Simulation summary

r2SCAN meta-GGA gives lanthanum hexaboride (space group Pm-3m) (uniaxial strain ∥ [001]: +3%) a volume of 10.5 Å3/atom. In the lab, unstrained LaB6 (Pm-3m) shows a volume of 10.26 Å³/atom (diffraction).

DFT (PBEsol) predicts that CdTe (space group P63/mmc) has a volume of 27.4 Å3/atom. Experiment gives CdTe (F-43m) a volume of 34.01 Å³/atom (diffraction).

DFT-LDA predicts that Sr2NBr (space group R-3m) has a volume of 23.0 Å3/atom. Experimentally, it has a volume of 24.37 Å³/atom (diffraction).

AM05 predicts that calcium cyanamide (space group R-3m) has a volume of 14.5 Å3/atom. Measurements on CaCN2 (R-3m) find a volume of 14.54 Å³/atom (diffraction).

MACE-MPA-0 (machine-learned potential) predicts that rock-salt strontium sulfide (uniaxial strain ∥ [001]: +1%) has a volume of 28.0 Å3/atom. Experiment gives unstrained SrS (Fm-3m) a volume of 27.14 Å³/atom (diffraction).

r2SCAN meta-GGA gives TaMoCS (space group P3m1) a volume of 12.9 Å3/atom.

r2SCAN meta-GGA gives L10 AuCu (space group P4/mmm) a volume of 14.5 Å3/atom. When it is measured, the volume is 14.39 Å³/atom (diffraction).

PET-OMat-S (machine-learned potential) predicts that marcasite-type RuAs2 (space group Pnnm) (-2.25% biaxial strain in the (100) plane) has a volume of 16.8 Å3/atom. Experimentally, unstrained RuAs2 (Pnnm) has a volume of 16.61 Å³/atom (diffraction).

optB88-vdW predicts that SnGeSSe (space group R3m) ((0001) biaxial strain, ε = -1.5%) has a volume of 24.3 Å3/atom.

PET-OMAD-S (machine-learned potential) predicts that rhombohedral Sb (space group R-3m) (at 2 GPa) has a volume of 28.4 Å3/atom. In the lab, Sb (R-3m) at ambient pressure shows a volume of 30.21 Å³/atom (299 K, diffraction).

PET-OMat-S (machine-learned potential) gives TiTaCu2 (space group P4/mmm) a volume of 14.7 Å3/atom.

r2SCAN meta-GGA gives WMo (space group P4/nmm) a volume of 15.8 Å3/atom.

r2SCAN meta-GGA predicts that dimolybdenum nitride (space group P42/mnm) has a volume of 12.4 Å3/atom. In experiments on Mo2N (I41/amd), the volume is 11.76 Å³/atom (diffraction).

PET-OMat-S (machine-learned potential) predicts that B2 TiRu (space group Pm-3m) (pressurized to 3 GPa) has a volume of 14.4 Å3/atom. In experiments on TiRu (Pm-3m) at ambient pressure, the volume is 14.42 Å³/atom (diffraction).

WC predicts that ZrTiC2 (space group P4/mmm) (1/1 superlattice) has a volume of 11.5 Å3/atom.

DFT (PBEsol) gives BN (space group F-43m) a volume of 5.9 Å3/atom. Measurements on it find a volume of 5.91 Å³/atom (diffraction).

PET-OMat-S (machine-learned potential) predicts that BeSnS2 (space group P-4m2) has a volume of 21.8 Å3/atom.

DFT (PBEsol) predicts that fluorite CdF2 (space group Fm-3m) (+0.8% biaxial strain in the (001) plane) has a volume of 13.2 Å3/atom. In the lab, unstrained CdF2 (Fm-3m) shows a volume of 13.03 Å³/atom (diffraction).

DFT (PBEsol) predicts that Pt2CuAl (space group P4/mmm) has a volume of 13.6 Å3/atom.

DFT (PBE) gives TlLuS2 (space group R-3m) a volume of 25.5 Å3/atom.

DFT (PBEsol) predicts that K4BeP2 (space group R-3m) has a volume of 31.3 Å3/atom. In the lab, K4BeP2 (R-3m) shows a volume of 32.36 Å³/atom (diffraction).

PET-OMat-S (machine-learned potential) predicts that In2NSb (space group R3m) has a volume of 24.7 Å3/atom.

DFT (PBE) gives Ga2AlN3 (space group P3m1) ((0001) biaxial strain, ε = +1%) a volume of 11.6 Å3/atom.

DFT (PBEsol) gives Pt2Si (space group I4/mmm) (-0.5% biaxial strain in the (001) plane) a volume of 15.2 Å3/atom. Experiment gives unstrained Pt2Si (I4/mmm) a volume of 15.49 Å³/atom (diffraction).

DFT (PBEsol) gives bcc potassium a volume of 71.0 Å3/atom. As measured, it has a volume of 75.62 Å³/atom (diffraction).

DFT (PBEsol) predicts that CsCl-type YZn ((001) biaxial strain, ε = +2%) has a volume of 22.3 Å3/atom. Experiment gives unstrained YZn (Pm-3m) a volume of 22.56 Å³/atom (diffraction).

DFT-LDA gives HfWSi (space group P3m1) a volume of 17.0 Å3/atom.

PW91 gives sphalerite-type cadmium selenide (uniaxial strain ∥ [001]: -2.4%) a volume of 29.6 Å3/atom. Experiment gives unstrained CdSe (P63mc) a volume of 28.05 Å³/atom (diffraction).

DFT (PBEsol) gives NbWMo2 (space group Cmmm) a volume of 15.9 Å3/atom.

LAK gives HfSiC2 (space group P-4m2) ((001) biaxial strain, ε = +1.5%) a volume of 13.5 Å3/atom.

SevenNet-0 (machine-learned potential) predicts that rock-salt ScN (space group Fm-3m) has a volume of 11.5 Å3/atom. When it is measured, the volume is 10.94 Å³/atom (diffraction).

r²SCAN+rVV10 predicts that sodium azide (space group R-3m) ((0001) biaxial strain, ε = +0.8%) has a volume of 14.0 Å3/atom.